CaBi₂O₄ in No. 12, (010)-oriented surface, 8.8 Å film by SOGGA => theoretical direct band gap 2.200 eV
ScBiO4 in P2/c, (001) surface, 8.0 Å film by HSE06 => theoretical direct band gap 2.188 eV
SnGeSSe₃ in No. 8, isolated sheet, 1 layer by HSE06+D3(BJ) => theoretical direct band gap 1.070 eV
Pb₃Sn₃S₂Se₄ in No. 164, (101̄0)-oriented surface, 7.3 Å film by vdW-DF3-opt1 => theoretical direct band gap 0.834 eV
CsCl2 in C2/m, (010) surface, 9.4 Å film by HSE03 => theoretical direct band gap 2.728 eV
NaTl₂AlF₆ in No. 225, (110)-oriented surface, 8.8 Å film by HSE06 => theoretical direct band gap 5.220 eV
Ba₂ThS₆ in No. 137 by PBEsol => theoretical direct band gap 1.167 eV [measured: band gap 2.46 eV (optical measurement)]
Na₂InGaSe₄ in No. 82, (100)-oriented surface, 16.8 Å film by HSE06 => theoretical direct band gap 2.319 eV
Hf₂ZrTiSe₈ in No. 3 by LDA (remark: doubtful: the gap is so narrow that the bands may be crossed or inverted) => theoretical direct band gap 0.211 eV
InBr2 in Pnna, (001) surface, 15.5 Å film by r²SCAN => theoretical direct band gap 2.768 eV
InGaTe in No. 156, (112̄0)-oriented surface, 4.2 Å film by LDA => theoretical direct band gap 0.784 eV
CsRbLa₂O₄ in No. 187, (112̄0)-oriented surface, 5.6 Å film by HSEsol => theoretical direct band gap 2.357 eV
SbVO₄ in No. 14, (001)-oriented surface, 5.2 Å film by WC (remark: not the ground state) => theoretical direct band gap 1.713 eV
Rb₂HgGeSe₄ in No. 82 by LDA => theoretical direct band gap 1.004 eV
RbSbO₂ in No. 15, (001)-oriented surface, 4.7 Å film by BEEF-vdW => theoretical direct band gap 2.688 eV
SrCu2SiS4 in I-42m, (100) surface, 6.1 Å film by HSE06 => theoretical direct band gap 2.547 eV [measured: bulk SrCu2SiS4 (P31): smallest direct gap 3.4 eV (powder, diffuse reflectance)]
CsBeF3 in P212121, (001) surface, 6.5 Å film by HISS => theoretical direct band gap 9.176 eV
ordered Ba₀.₅Ca₀.₅S in No. 194, (112̄0)-oriented surface, 4.2 Å film by r2SCAN+rVV10+SOC => theoretical direct band gap 2.796 eV
Pd₂GeO₆ in No. 12, isolated sheet, 1 layer by HSE06+D3(BJ) => theoretical direct band gap 3.531 eV, hole effective mass (harmonic mean over directions) 5.296 m_e
Sr5N2S2 in C2/m by r²SCAN => theoretical direct band gap 1.212 eV
antimony tritelluride in No. 164, isolated sheet, 2 layers by HISS => theoretical direct band gap 0.984 eV
RbMgAgTe₂, (100)-oriented film, about 9 Å thick, with S for the outermost Te by HSE06 => theoretical direct band gap 1.984 eV
Zn2SiO4 in I-42m, (101) surface, 8.1 Å film by HSE06 => theoretical direct band gap 4.791 eV [measured: bulk Zn2SiO4 (willemite, R-3): band gap 5.4 eV]
lead monoxide in No. 19, (010)-oriented surface, 8.2 Å film by HISS => theoretical direct band gap 3.420 eV [measured: bulk PbO (P4/nmm): smallest direct gap 2.84 eV (300 K, optical absorption)]